DFT results

[LDA] 3R-TaS2: density of states N(E) averaged over approximately E_F ± 0.2 eV = 0.730 states/eV per atom, ⟨v_F⟩ = 2.867 10⁵ m/s
[HSE06@PBE] cubic perovskite PbHfO3, optimized from Pm-3m input geometry: calculated energy gap = 3.52 eV [observed: PbHfO3 (perovskite, Pbam): band gap 3.4 eV (optical measurement)]
[PBE] KCuNbN2 (space group P-4m2) (remark: doubtful: it includes the strain energy of another functional's geometry): E_form = -0.26 eV per atom
[rev-vdW-DF2] ZrO2 (space group I41/amd), using the TiO2 cell parameters: calculated energy gap = 3.91 eV [observed: unstrained ZrO2 (phase not stated): band gap 5.8 eV (indirect)]
[r2SCAN] SiO2 (space group P6222): energy per atom referenced to the P3221 structure = 13.07 meV per atom
[GW (G0W0@PBE)] cubic ZnS: calculated lowest direct bandgap = 3.335 eV [observed: band gap 3.8 eV (sphalerite, p-type)]
[HSE06@PBE] rutile SnO2 (space group P42/mnm), (001) plane strained biaxially by +2%, remaining dimensions unchanged: calculated lowest direct bandgap = 1.988 eV [observed: unstrained SnO2 (P42/mnm): band gap 3.64 eV]
[PBEsol] Sr2TiZrO6 (space group P4/mmm), 1.5 GPa: calculated energy gap = 1.86 eV
[PET-MAD-S 1.6 (machine-learned potential)] LiSr2InSb2 (space group Pmn21), +1.5% shear strain between [010] and [001]: strain energy per atom = 0.351 meV per atom, shear stress = 0.233 GPa
[PBE] Ni20B6Sn3 (space group Fm-3m): cell parameter a = 10.67 Å [observed: a = 10.598 Å (diffraction)]
[PBEsol] Ruddlesden-Popper Sr2SnO4 (space group I4/mmm), biaxial ε_∥ = -1%, (100) plane: electron effective mass = 0.36 m0
[r2SCAN] ordered Sn0.5Ge0.5 (space group P2/c): calculated energy gap = 0.00 eV
[r2SCAN] HfZr3Mo2N6 (space group P-3m1) (remark: doubtful: it includes the strain energy of another functional's geometry): E_form = -1.17 eV per atom
[EAM (force field)] FePtNi2 (space group Pmmm), +1.6% biaxial strain in the (001) plane: volume = 11.7 Å^3/atom
[PBEsol] Cs2Y2S3O (space group Pm): volume = 25.9 Å^3/atom
[SevenNet-0 (machine-learned potential)] Sr2FeVO6 (space group P4/mmm), 8 GPa: volume = 11.4 Å^3/atom